ordered Ga0.5Al0.5N (#156) (+2% biaxial strain in the (0001) plane) was studied in HSE06@PBE, where its theoretical Eg^dir equals 3.908 eV.
Within r²SCAN, Ba2TiZrO6 (P4/mmm) is found to have a theoretical Eg^dir of 2.534 eV.
Within GGA-PBEsol, rubidium aluminate (#227) (-0.8% biaxial strain in the (111) plane) is found to have a theoretical Eg^dir of 3.345 eV.
Within HSE03, Ga5Al2PAs6 (#160) is found to have a theoretical Eg^dir of 1.594 eV.
α-SnCN2H5I3 (#38) (-1.5% uniaxial strain along [010]) was studied in HSE06@PBE, where its theoretical Eg^dir equals 1.246 eV.
Within TPSS, Ag3AsSe3 (R3c) is found to have a theoretical Eg^dir of 1.238 eV.
Within HSE06@PBE, Ca3SnCl8 (#156) is found to have a theoretical Eg^dir of 3.865 eV.
sinoite (disilicon dinitride oxide) (+1% biaxial strain in the (100) plane) was studied in GGA-PBEsol, where its theoretical Eg^dir equals 4.831 eV.
Within GGA-PBE, 2H-SnS2 (P-3m1) is found to have a theoretical Eg^dir of 1.696 eV. In the lab, it shows a smallest direct gap of 2.88 eV (optical measurement).
Ca5CdO6 (#8) (+0.75% uniaxial strain along [100]) was studied in GGA-PBEsol, where its theoretical Eg^dir equals 2.417 eV.
Within GGA-PBE, LiSbHf2O6 (#121) (at 4 GPa) is found to have a theoretical Eg^dir of 1.781 eV.
Within HSE06@PBE, PbMg3S2Se2 (Cmmm) is found to have a theoretical Eg^dir of 2.752 eV.
delafossite silver aluminate (#166) (-1.2% uniaxial strain along [0001]) was studied in HSE06@PBE, where its theoretical Eg^dir equals 4.130 eV.
ordered InAl0.5Ga0.5O3 (#146) (+2.4% biaxial strain in the (0001) plane, other dimensions held) was studied in HSE06@PBE, where its theoretical Eg^dir equals 3.183 eV.
ordered Ge0.5Si0.5O2 (#150) (+2% uniaxial strain along [0001]) was studied in revPBE+D3(BJ), where its theoretical Eg^dir equals 3.735 eV.
K3NaCr2O8 (P-3m1) (+2% biaxial strain in the (10-10) plane, other dimensions held) was studied in GGA-PBEsol, where its theoretical Eg^dir equals 2.941 eV.